r2SCAN meta-GGA predicts that the point defect Mg$_{Ni}$ in nickel disilicide (space group Fm$\bar{3}$m, No. 225) (1 in 16) has a lattice constant a of 5.436 Å, a mean distance from the doped site to its 8 nearest neighbours of 2.528 Å and a change in volume per atom of 3.180 %.
r2SCAN meta-GGA predicts that Al substituting for Ga (site 3 of 4) in In4Ga4P3As5 (space group P3m1) (1 in 12) has a lattice constant a of 4.092 Å, a lattice constant c of 27.12 Å, a mean distance from the doped site to its 4 nearest neighbours of 2.480 Å and a change in volume per atom of 0.004 %.
r2SCAN meta-GGA predicts that HfZrTi2N4 (space group R-3m) has a lattice constant a of 3.124 Å, a lattice constant c of 30.37 Å, a density of 8.178 g/cm³, a mean distance to the nearest neighbour of 2.182 Å and a shortest distance between two atoms of 2.150 Å.
r2SCAN meta-GGA gives vanadium incorporated on the Ta sublattice (site 3 of 4) in ordered Ta$_{0.8}$Nb$_{0.2}$N (space group Cm, No. 8) (1 in 12) a lattice constant a of 12.55 Å, a lattice constant b of 2.929 Å, a lattice constant c of 5.828 Å, a mean distance from the doped site to its 6 nearest neighbours of 2.200 Å and a change in volume per atom of -1.196 %.
HSE06 hybrid DFT gives Ir substituting for V in HfV2O7 (space group Pa-3) (1 in 8) a lattice constant a of 8.882 Å, a mean distance from the doped site to its 4 nearest neighbours of 1.812 Å and a change in volume per atom of 0.528 %.
r2SCAN meta-GGA gives Ga$_2$AlP$_3$ (space group Pm, No. 6) a lattice constant a of 6.688 Å, a lattice constant b of 3.863 Å and a lattice constant c of 9.459 Å.
r2SCAN meta-GGA gives the point defect Sr$_{Cs}$ in CsKPdH$_4$ (space group I$\bar{4}$m2, No. 119) (1 in 4) a lattice constant a of 5.964 Å, a lattice constant c of 8.103 Å, a mean distance from the doped site to its 8 nearest neighbours of 2.633 Å and a change in volume per atom of -7.067 %.
r2SCAN meta-GGA gives tetragonal platinum monosulfide a lattice constant a of 3.496 Å and a lattice constant c of 6.111 Å. When PtS (P42/mmc) is measured, a = 3.47, c = 6.11 Å (cooperite, 298 K, X-ray diffraction).
r2SCAN meta-GGA gives CuGeAsS (space group R3m, No. 160) a lattice constant a of 3.843 Å, a lattice constant c of 18.81 Å, a density of 5.035 g/cm³, a mean distance to the nearest neighbour of 2.283 Å and a shortest distance between two atoms of 2.222 Å.
r2SCAN meta-GGA predicts that Ag5Al3 (space group I4mm) has a lattice constant a of 4.055 Å and a lattice constant c of 16.11 Å.
DFT (PBEsol) gives PuIr$_2$Si$_2$ (space group P4/nmm, No. 129) (remark: not the ground state) a lattice constant a of 4.089 Å, a lattice constant c of 9.840 Å, a density of 13.82 g/cm³, a mean distance to the nearest neighbour of 2.532 Å and a shortest distance between two atoms of 2.368 Å.
r2SCAN meta-GGA predicts that Bi substituting for Al in Ta3AlC2 MAX phase (1 in 8) has a lattice constant a of 3.100 Å, a lattice constant c of 19.27 Å, a mean distance from the doped site to its 12 nearest neighbours of 3.011 Å and a change in volume per atom of 1.200 %.
r2SCAN meta-GGA gives Ti$_3$Co$_2$Pd$_2$As$_4$ (space group Pm, No. 6) a lattice constant a of 6.265 Å, a lattice constant b of 3.776 Å and a lattice constant c of 7.178 Å.
r2SCAN meta-GGA predicts that Ca$_3$Pt$_7$Al$_2$ (space group C2/m, No. 12) has a lattice constant a of 9.570 Å, a lattice constant b of 5.525 Å and a lattice constant c of 8.869 Å.
r2SCAN meta-GGA predicts that the point defect Sb$_{Nb}$ in NbRh$_3$ (space group Pm$\bar{3}$m, No. 221) (11.1% Sb) has a lattice constant a of 3.873 Å, a mean distance from the doped site to its 12 nearest neighbours of 2.776 Å and a change in volume per atom of 0.545 %.
r2SCAN meta-GGA predicts that MgCu$_6$Zn$_6$ (space group P6/mmm, No. 191) has a lattice constant a of 4.923 Å, a lattice constant c of 8.388 Å, a density of 7.525 g/cm³, a mean distance to the nearest neighbour of 2.532 Å and a shortest distance between two atoms of 2.462 Å.
r2SCAN meta-GGA predicts that molybdenum diarsenide (space group C2/m, No. 12) has a lattice constant a of 9.070 Å, a lattice constant b of 3.325 Å and a lattice constant c of 7.743 Å. In the lab, it shows a = 9.064, c = 7.718 Å (monoclinic, single crystal, X-ray diffraction, on the paper's own axes).
r2SCAN meta-GGA gives Ti$_2$CuH$_2$ (space group I4/mmm, No. 139) a lattice constant a of 3.134 Å, a lattice constant c of 10.16 Å, a density of 5.368 g/cm³, a mean distance to the nearest neighbour of 2.051 Å and a shortest distance between two atoms of 1.899 Å.
r2SCAN meta-GGA predicts that ordered Ta$_{0.25}$Nb$_{0.75}$As$_{0.125}$P$_{0.875}$ (space group Pm, No. 6) has a lattice constant a of 6.696 Å, a lattice constant b of 3.345 Å and a lattice constant c of 11.97 Å.
r2SCAN meta-GGA gives the point defect Zn$_{In}$ in ordered AgInSe$_{1.5}$Te$_{0.5}$ (space group C2, No. 5) (1 in 8) a lattice constant a of 13.51 Å, a lattice constant b of 6.155 Å, a lattice constant c of 6.226 Å, a mean distance from the doped site to its 4 nearest neighbours of 2.511 Å and a change in volume per atom of -1.862 %.
DFT (PBEsol) predicts that zinc selenogallate (space group Fd$\bar{3}$m, No. 227) has a lattice constant a of 10.65 Å, a density of 5.720 g/cm³, a mean distance to the nearest neighbour of 2.493 Å and a mean distance from Ga to its 6 nearest neighbours of 2.579 Å. Experiment gives ZnGa2Se4 (phase not stated) a density of 5.21 g/cm³ (defect chalcopyrite structure uncertain).
r2SCAN meta-GGA predicts that the point defect Ir$_{Pt}$ (6-fold site) in LaPt$_4$Ni (space group P$\bar{3}$1m, No. 162) (1 in 24) has a lattice constant a of 5.386 Å, a lattice constant c of 8.451 Å, a mean distance from the doped site to its 6 nearest neighbours of 2.689 Å and a change in volume per atom of -0.190 %.
HSE06 hybrid DFT predicts that the point defect Ag$_{Lu}$ in β-lutetium disilicate (1 in 6) has a lattice constant a of 6.730 Å, a lattice constant b of 8.836 Å, a lattice constant c of 4.730 Å, a mean distance from the doped site to its 6 nearest neighbours of 2.195 Å and a change in volume per atom of -0.862 %.
r2SCAN meta-GGA predicts that the point defect Zn$_{Cu}$ in ZrCuGaGe (space group P4/nmm, No. 129) (1 in 8) has a lattice constant a of 3.824 Å, a lattice constant c of 9.081 Å, a mean distance from the doped site to its 12 nearest neighbours of 2.753 Å and a change in volume per atom of 0.439 %.
r2SCAN meta-GGA gives In$_3$Ga$_2$AlAs$_6$ (space group Pmm2, No. 25) a lattice constant a of 4.156 Å, a lattice constant b of 12.47 Å and a lattice constant c of 5.906 Å.
r2SCAN meta-GGA predicts that ScPtNiSn (space group F-43m) has a lattice constant a of 6.410 Å.
r2SCAN meta-GGA gives Ga$_5$Al$_2$As$_3$Sb$_4$ (space group Imm2, No. 44) a lattice constant a of 4.212 Å, a lattice constant b of 29.53 Å and a lattice constant c of 5.918 Å.
r2SCAN meta-GGA predicts that the point defect Au$_{Hg}$ (site 4 of 4) in Hg$_4$Zn$_2$Se$_3$Te$_3$ (space group Pm, No. 6) (1 in 8) has a lattice constant a of 7.547 Å, a lattice constant b of 4.339 Å, a lattice constant c of 10.82 Å, a mean distance from the doped site to its 4 nearest neighbours of 2.683 Å and a change in volume per atom of -1.554 %.
r2SCAN meta-GGA predicts that the point defect S$_{I}$ in Rb$_2$MgCl$_2$I$_2$ (space group I4/mmm, No. 139) (1 in 10) has a lattice constant a of 5.129 Å, a lattice constant c of 18.00 Å, a mean distance from the doped site to its nearest neighbour of 2.494 Å and a change in volume per atom of -0.883 %.
DFT (PBEsol) predicts that germanium ditelluride (space group I$\bar{4}$, No. 82) has a lattice constant a of 5.807 Å and a lattice constant c of 11.17 Å.
HSE06 hybrid DFT predicts that strontium orthogermanate (space group Fddd, No. 70) has a lattice constant a of 6.584 Å, a lattice constant b of 10.51 Å, a lattice constant c of 13.05 Å, a density of 4.587 g/cm³, a mean distance to the nearest neighbour of 1.968 Å and a mean distance from Ge to its 4 nearest neighbours of 1.763 Å.
r2SCAN meta-GGA gives the point defect Fe$_{Al}$ (next to 8 Al, 2 Nb and 2 Ta) in TaNbMoAl$_9$ (space group Fmm2, No. 42) (1 in 27) a lattice constant a of 5.377 Å, a lattice constant b of 8.494 Å, a lattice constant c of 16.12 Å, a mean distance from the doped site to its 12 nearest neighbours of 2.758 Å and a change in volume per atom of -0.510 %.